Computed values

With B3LYP, we obtain for 3R-copper gallium oxide a calculated largest gap near EF of 2.870 eV and a calculated energy gap between occupied and unoccupied states of 2.870 eV. In experiments on CuGaO2 (R-3m), the band gap is 2.55 eV (powder, optical absorption).